| crystal | space group | case | measured | functional | remark | result |
|---|---|---|---|---|---|---|
| Nb2Ca2O7 | C2/m | - | Nb2Ca2O7 (P21): formation enthalpy = -3346 kJ/mol, or -3.153 eV/atom (298.15 K) | PBEsol | - | formation energy -2.98 eV atom⁻¹ |
| orthorhombic ZrSrO3 | Pnma | - | - | HSE06 | - | computed VBM–CBM gap 5.30 eV |
| SnCuLa | P63mc | - | - | HSE06 | doubtful | volume per atom 25.2 Å³ per atom |
| ZnTaNO2 | I4/mcm | - | - | r²SCAN+D3(BJ) | - | hole effective mass m_h* harmonically averaged over directions 0.403 mₑ |
| BaCO3 | R3m | -0.5% equibiaxial strain in (0001) | unstrained BaCO3 (Pnma): volume = 15.23 Å³/atom (diffraction) | WC | - | volume per atom 14.7 Å³ per atom |
| GaAl2N3 | I4/mmm | -2.4% biaxial strain in the (001) plane | GaAl2N3 (alloy, P63mc): band gap = 4.87 eV (film, optical transmittance and reflectance) | mTASK | - | computed VBM–CBM gap 4.04 eV |
| ordered Cd0.4Zn0.6S0.6Se0.4 | Imm2 | - | - | r2SCAN | - | min. optical phonon freq. at Γ (imag. as negative) 42.36 cm-1; orientationally averaged electronic relative permittivity ε_r,∞ 5.894; orientationally averaged refractive index in the long-wavelength limit 2.428 |
| Al3Ga2InSb6 | P3m1 | at p = 1 GPa | - | HSE06 | - | volume per atom 29.6 Å³ per atom |